{"compound": "B19 TiAu", "space_group": "Pmma", "system": "-3% biaxial strain in the (100) plane, other dimensions held", "method": "DFT (PBEsol)", "lowest Γ-point phonon frequency excluding acoustic modes (imaginary reported as negative) [cm^-1]": 82.73}
{"compound": "ScInN2", "space_group": "R3m, no. 160", "method": "LAK", "calculated lowest direct band-gap energy E_dir [eV]": 1.592}
{"compound": "CuInSb", "space_group": "Fmmm, no. 69", "method": "MACE-MPA-0 (machine-learned potential)", "arithmetic mean of the Voigt and Reuss shear moduli [GPa]": 10.56, "VRH Young's modulus [GPa]": 29.97, "VRH Poisson's ratio": 0.419, "isotropic aggregate V_P [km/s]": 3.123, "polycrystalline transverse sound velocity [km/s]": 1.167, "θ_D from the mean sound velocity [K]": 142.0}
{"compound": "Zr2TiHfO8", "space_group": "C222, no. 21", "method": "hybrid DFT (HSE06)", "calculated bandgap [eV]": 4.62}
{"compound": "AgCuBr6", "space_group": "P312, no. 149", "method": "DFT (LDA)", "cell volume per atom [Å³/atom]": 23.7}
{"compound": "MnFeGa", "space_group": "I4mm, no. 107", "method": "DFT (PBEsol)", "N(E) within ~0.2 eV of E_F [states/eV per atom]": 1.070, "mean magnitude of the group velocity on the Fermi surface [10⁵ m/s]": 1.869, "spin polarization ratio near the Fermi energy [%]": 64.22, "arithmetic mean of the Voigt and Reuss shear moduli [GPa]": 61.66, "VRH Young's modulus [GPa]": 165.7, "stiffness matrix element C11 [GPa]": 199.4}
{"compound": "ZnYSn2", "space_group": "P4/mmm, no. 123", "method": "DFT (PBEsol)", "cell volume per atom [Å³/atom]": 22.4}
{"compound": "Zr2TiNb6", "space_group": "Fmmm", "system": "at 3 GPa", "method": "HSEsol", "calculated bandgap [eV]": 0.00}
{"compound": "NiCuTe", "space_group": "F-43m", "system": "-3% biaxial strain in the (001) plane", "method": "DFT (r2SCAN)", "N(E) within ~0.2 eV of E_F [states/eV per atom]": 0.497, "mean magnitude of the group velocity on the Fermi surface [10⁵ m/s]": 5.904, "strain energy [meV/atom]": 7.756, "mean in-plane stress (negative in compression) [GPa]": -2.096}
{"compound": "PbGaAlTe4", "space_group": "P4/nbm, no. 125", "method": "DFT (r2SCAN)", "remark": "without LO-TO splitting", "highest Γ-point phonon frequency [cm^-1]": 335}
{"compound": "LaAlS2", "space_group": "P2_1/m, no. 11", "method": "DFT (r2SCAN)", "relative permittivity ε_r (electronic contribution, averaged over directions)": 10.81, "static refractive index n(0) averaged over directions": 3.288}
{"compound": "Ca2Pd2Cd", "space_group": "Immm, no. 71", "method": "r²SCAN-L", "cell volume per atom [Å³/atom]": 22.9}
{"compound": "ZrSe5", "space_group": "Cmcm, no. 63", "system": "under uniaxial strain of -1.6% in the [001] direction", "method": "rVV10", "strain energy [meV/atom]": 1.480, "uniaxial stress σ (positive in tension) [GPa]": -1.099}
{"compound": "BaAgSi6", "space_group": "P4/mmm, no. 123", "method": "DFT (PBEsol)", "remark": "without LO-TO splitting", "highest Γ-point phonon frequency [cm^-1]": 408}
{"compound": "LiAgAl2Te3Se", "space_group": "Cm, no. 8", "method": "DFT (r2SCAN)", "cell volume per atom [Å³/atom]": 28.4}
{"compound": "Sn3PbTe4", "space_group": "Pm-3m", "method": "PET-OMAD-S (machine-learned potential)", "cell volume per atom [Å³/atom]": 31.7}
{"compound": "Zn2Sn2As3Sb", "space_group": "C2, no. 5", "method": "PET-MAD-S 1.6 (machine-learned potential)", "cell volume per atom [Å³/atom]": 26.7}
{"compound": "BaMg2Au2", "space_group": "I4/mmm, no. 139", "method": "PET-OMat-S (machine-learned potential)", "remark": "without LO-TO splitting", "highest Γ-point phonon frequency [cm^-1]": 237}
{"compound": "Mg3HgS2Te2", "space_group": "P3m1, no. 156", "method": "OFR2", "cell volume per atom [Å³/atom]": 27.7}
{"compound": "HfPdZn2", "space_group": "F-43m, no. 216", "method": "HSE12", "lowest Γ-point phonon frequency excluding acoustic modes (imaginary reported as negative) [cm^-1]": 122.4}
{"compound": "Ti4RuAg", "space_group": "P4/mmm, no. 123", "method": "DFT (r2SCAN)", "E_f [eV per atom]": -0.31}
{"compound": "TaTi3V2Cu2", "space_group": "Pmm2, no. 25", "method": "DFT (r2SCAN)", "cell volume per atom [Å³/atom]": 14.6}
{"compound": "In3Ga3S3Te2Se", "space_group": "P31m, no. 157", "method": "rVV10", "cell volume per atom [Å³/atom]": 28.5}
{"compound": "Ti2BC", "space_group": "Amm2, no. 38", "method": "SevenNet-l3i5 (machine-learned potential)", "remark": "doubtful: the cell and its end members may not have kept one structure", "ΔE_mix vs. Cmcm TiB and Cmcm TiC [meV/atom]": 207.4}
{"compound": "ZrPdCuSn", "space_group": "F-43m, no. 216", "method": "DFT (r2SCAN)", "remark": "without LO-TO splitting", "highest Γ-point phonon frequency [cm^-1]": 168}
{"compound": "ScMo5", "space_group": "C2/m, no. 12", "system": "(001) biaxial strain, ε = +1.5%", "method": "DFT (r2SCAN)", "remark": "without LO-TO splitting", "highest Γ-point phonon frequency [cm^-1]": 287}
{"compound": "SrBa3S4", "space_group": "Cmmm, no. 65", "method": "MACE-MPA-0 (machine-learned potential)", "E_f [eV per atom]": -2.09}
{"compound": "BiSbSTeSe", "space_group": "Cm", "method": "HSE06+D3(BJ)", "remark": "doubtful: it includes the strain energy of another functional's geometry", "ΔE_mix vs. Cm BiSbSTe2 and Cm BiSbSSe2 [meV/atom]": -5.268}
{"compound": "MgHg3S2Te2", "space_group": "R3m", "system": "-1% biaxial strain in the (0001) plane", "method": "DFT (PBEsol)", "lowest Γ-point phonon frequency excluding acoustic modes (imaginary reported as negative) [cm^-1]": 16.90}
{"compound": "Sc2HfN3", "space_group": "Immm", "method": "DFT (PBEsol)", "θ_D from the mean sound velocity [K]": 716.7}
{"compound": "D019 Ni3Sn", "system": "(0001) biaxial strain, ε = -0.8%", "method": "DFT (PBEsol)", "calculated bandgap [eV]": 0.00, "measured": "unstrained Ni3Sn (P63/mmc): band gap = 0 eV (a metal, no gap)"}
{"compound": "Y3PdAg2", "space_group": "P4/mmm, no. 123", "system": "under 1 GPa", "method": "PET-MAD-S 1.6 (machine-learned potential)", "lowest Γ-point phonon frequency excluding acoustic modes (imaginary reported as negative) [cm^-1]": 56.88}